1. ilmenite-type MgGeO3 [R-3]: PBE formation energy from the elements -2.10 eV per atom [experiment: MgGeO3 (phase not stated): formation enthalpy = -1208.3 kJ/mol (298 K)]
2. Cu3InGa2S3Se3 [P31m, No. 157]: PET-MAD-S 1.6 (machine-learned potential) formation energy from the elements -0.52 eV per atom
3. Ga4PAs3 [R3m]: PBE mean atomic volume 23.0 Å³ per atom
4. Cd2HgS2Se [P3m1]: PBE formation energy from the elements -0.49 eV per atom
5. RuB2 [Pmmn], Ni substituting for Ru, 1 in 8: r²SCAN mean density of states in a window of roughly ±0.4 eV centred on EF 0.280 states/eV per atom
6. MoTe2 (molybdenum ditelluride), arsenic on the tellurium site (AsTe) in a sheet, 12.5% As doping: r²SCAN thickness t measured between outermost atomic centres 3.710 Å, mean dopant–neighbour distance over the 3 closest atoms 2.530 Å, areal strain based on area per atom -1.768 %
7. KAg3Se2 [C2/m], neutral Ag vacancy (next to 7 Ag and 3 Se), 36-atom cell, from the pure elements: rSCAN (remark: doubtful: it includes the strain energy of another functional's geometry) energy of formation 0.67 eV
8. InGa2Al2P2As3 [Pm, No. 6]: WC (remark: doubtful: it includes the strain energy of another functional's geometry) E_mix (ref. Ga3Al2P2As3 and In3Al2P2As3, both Cm) -0.404 meV per atom
9. Cs2PtH6 [Fm-3m, No. 225]: PBEsol cell length a 8.850 Å [experiment: a = 8.95 Å]
10. CaI2 (calcium iodide) [Pnnm, No. 58], (001) surface, 4.5 Å thick film: HSE06@PBE valence band maximum below the vacuum level 7.42 eV
11. NbGeSb(100) slab [P4/nmm, No. 129], 5.5 Å thick film: PBE mean density of states in a window of roughly ±0.2 eV centred on EF 0.896 states/eV per atom
12. NbSnS4, two-dimensional (2D) nanosheet: WC calculated energy band gap 0.00 eV
13. TlInP2S7 [C2, No. 5], germanium on the phosphorus site (GeP), 16.7% Ge doping: PBEsol (remark: doubtful) net spin magnetization integrated over the cell 0.000 μB, highest spin moment of any atom 0.000 μB
14. cubic gallium phosphide(110) slab, 17.5 Å thick film: rSCAN valence band maximum below the vacuum level 5.64 eV [experiment: ionisation energy = 6.01 eV ((110) face)]
15. CoPd(11-20) slab [R-3m, No. 166], 6.7 Å thick film: LDA vacuum work function 4.66 eV
16. Sc8YGaN10 [P2/m, No. 10]: PBEsol formation energy from the elements -1.84 eV per atom